Calculated properties

- BiSc₂SbSe₄Te₂, nanosheet: PBEsol a 4.024 angstrom, b lattice parameter 6.970 angstrom, nearest-neighbor distance averaged over all atoms 2.793 angstrom, distance between the outermost atomic planes 6.690 angstrom, shortest Se nearest-neighbour distance 2.624 angstrom, longest Se bond length in the first coordination shell 3.042 angstrom
- Mg4SnSiO8 (F-43m): LDA (remark: doubtful) hole effective mass (harmonic mean over directions) 3.617 m₀
- PbHgSSe (Pmm2, no. 25): PBEsol calculated smallest valence-to-conduction band gap at the same k-point 0.906 eV
- LiAlTi2O6 (Pmm2): SevenNet-l3i5 (machine-learned potential) (remark: without LO-TO splitting) top zone-centre optical mode 939 cm⁻¹
- 4H-carborundum (P6₃mc, no. 186): HSE06 calculated smallest valence-to-conduction band gap at the same k-point 4.522 eV; vs experimental value: SiC (cubic, F-43m): smallest direct gap = 6.0 eV (300 K)
- MgHgSe₂ (R3m, no. 160): PBE0 calculated smallest valence-to-conduction band gap at the same k-point 1.759 eV
- Zn₃MgO₄ (Pm3̄m, no. 221): PBEsol calculated smallest valence-to-conduction band gap at the same k-point 2.538 eV; vs experimental value: Mg0.25Zn0.75O (alloy, wurtzite, P63mc): band gap = 3.8 eV (film, 300 K, optical absorption)
- SnGeS₂TeSe, nanosheet, uniaxial strain ε_yy = +1%, y in-plane and ⊥ shortest lattice vector: PBE+rVV10L workfunction 5.26 eV